First-principles data

At the DFT (PBEsol) level, IrCoNiAl3 in P4mm (on the lattice of IrPtNiAl3) shows a total magnetic moment per atom of 0.06 μB/atom.
According to DFT-LDA, rhombohedral Al1 B1 Sb2 in R3m (under biaxial strain of +0.75% in the (0001) plane) has a density of states within about 0.2 eV of the Fermi energy of 0.035 states/eV per atom.
At the rev-vdW-DF2 level, InGa3N3Sb in P3m1 (-1% biaxial strain in the (0001) plane) shows an ε_⊥ (normal to the (0001) plane) of 0.327 %.
According to r2SCAN meta-GGA, θ-CuGa2 (+4.5% biaxial (001) strain at constant perpendicular cell length) (remark: without LO-TO splitting) has an ω_max(Γ) of 215 cm⁻¹.
According to DFT-LDA, cubic Fe1 Ir2 Sn1 in Fm-3m has a density of states within about 0.2 eV of the Fermi energy of 1.460 states/eV per atom, an average band velocity magnitude at E_F of 1.726 10⁵ m/s, a spin polarisation in the vicinity of the Fermi level of -72.75 % and a maximum site-projected spin moment of 2.760 μB.
At the SevenNet-0 (machine-learned potential) level, cubic Cr1 Rh3 in Pm-3m shows a lowest q = 0 optical phonon frequency ν_opt (minus sign if imaginary) of 116.5 cm⁻¹.
According to DFT (PBEsol), CoNi3Al4 in P4/mmm (+1.5% biaxial strain in the (001) plane) has a mean atomic volume of 11.8 Å³ per atom.
At the MACE-MPA-0 (machine-learned potential) level, FeNiB2 in P21/m shows a mean atomic volume of 7.9 Å³ per atom.
At the DFT-LDA level, rhombohedral ordered Mg0.4Zn0.6O in R3m (at a pressure of 3 GPa) shows a directional harmonic mean hole mass ⟨1/m_h*⟩⁻¹ of 0.861 m_0.
According to PET-OMat-S+D3(BJ) (machine-learned potential), MnO2 in P42nm (+2% biaxial strain in the (001) plane) has a mean atomic volume of 9.9 Å³ per atom. Measurements on unstrained MnO2 (P42/mnm) find a volume of 9.26 Å³/atom (diffraction).
At the DFT-LDA level, orthorhombic Cr1 Mn1 Te2 in Imm2 (remark: doubtful: it includes the strain energy of another functional's geometry) shows a formation energy per atom of 0.28 eV atom⁻¹.
At the DFT (PBE) level, a two-dimensional structure of germanium monoselenide shows an IP of 4.35 eV.
According to MACE-MPA-0 (machine-learned potential), a two-dimensional structure of boron nitride (both in-plane lattice constants changed by +3%) (remark: without LO-TO splitting) has an ω_max(Γ) of 703 cm⁻¹.
At the rSCAN level, rhombohedral ordered Ta0.5Nb0.5Si in R-3m shows a density of states within about 0.2 eV of the Fermi energy of 0.584 states/eV per atom and an average band velocity magnitude at E_F of 5.199 10⁵ m/s.
At the PET-OMAD-S (machine-learned potential) level, CaCu5-type YCu5 in P6/mmm shows a formation energy per atom of -0.18 eV atom⁻¹.
At the DFT (PBE) level, rhombohedral H6 Hg1 Zr1 in R-3m shows a mean atomic volume of 8.2 Å³ per atom.
At the PBE0@PBE level, BaLaInO4 in I4mm shows a calculated bandgap of 5.16 eV.
According to DFT (PBEsol), SbAlPAs in Pmm2 has a density of states within about 0.2 eV of the Fermi energy of 0.247 states/eV per atom.
At the WC level, cubic perovskite lead metastannate in Pm-3m (remark: doubtful) shows a directional harmonic mean hole mass ⟨1/m_h*⟩⁻¹ of 1.408 m_0.
According to r²SCAN+rVV10, cubic Mg7 Mn1 in Fm-3m (remark: not the ground state) has a total magnetic moment per atom of 0.53 μB/atom.
At the PBEsol+D3(BJ) level, a two-dimensional structure of tin(IV) selenide shows a CBM depth below vacuum of 5.37 eV.
At the GFN1-xTB (tight binding) level, SiC in Cm (+1.6% uniaxial strain along [010], other dimensions held) (remark: doubtful: it relaxed to a cell whose proportions differ from the given one's by over 8%) shows a calculated bandgap of 0.00 eV. As measured, unstrained SiC (hexagonal, P63mc) has a band gap of 2.86 eV (single crystal, 300 K, indirect, optical absorption).
At the DFT (PBE) level, AlHfN2F in P-6m2 shows a mean atomic volume of 11.7 Å³ per atom.
At the PW91 level, delafossite cuprous aluminate in R-3m shows a mean atomic volume of 10.3 Å³ per atom. When it is measured, the volume is 10.04 Å³/atom (diffraction).